When Ce2HfO6 (space group #71) is calculated with MACE-MPA-0 (machine-learned potential), the bulk modulus is 198 GPa.
Experimentally, TaC (Fm-3m) has a volume of 11.04 Å³/atom (diffraction). When WC-type tantalum carbide (space group #187) is calculated with MACE-MPA-0 (machine-learned potential), the mean atomic volume is 11.6 Å³ per atom.
When Co2PdNi (space group #11) is calculated with optB88-vdW (remark: doubtful: it includes the strain energy of another functional's geometry), the ΔHf is 0.08 eV/atom.
We ran rSCAN on Sr2HfSnO6 (space group #123) (remark: doubtful: it includes the strain energy of another functional's geometry) and found that its ΔHf is -3.05 eV/atom.
When chalcopyrite LiInTe2 (space group I-42d) (+4.5% biaxial strain in the (001) plane) is calculated with GGA-PBEsol, the lowest zone-center optical phonon frequency (negative if imaginary) is 33.22 cm⁻¹.
We ran GGA-PBE on TaTiN2 (space group #44) ((010) in-plane biaxial strain of +2%) and found that its lattice constant a is 2.989 angstrom, its unit cell dimension b is 5.569 angstrom, its c-axis lattice parameter is 5.169 angstrom, its D_calc is 9.912 g cm⁻³, its mean nearest-neighbour distance is 2.213 angstrom and its shortest Ta–neighbor distance in the first coordination shell is 2.212 angstrom.
Experiment gives YTaO4 (P2/c) a volume of 12.21 Å³/atom (diffraction). When yttrium tantalate (YTaO4) (space group #119) is calculated with GGA-PBEsol, the mean atomic volume is 14.6 Å³ per atom.
We ran GGA-PBEsol on WMo3 (space group Pmma) (+3.6% uniaxial strain along [001]) and found that its maximum first-shell bond length around tungsten is 2.780 angstrom and its mean ε_trans is -0.979 %.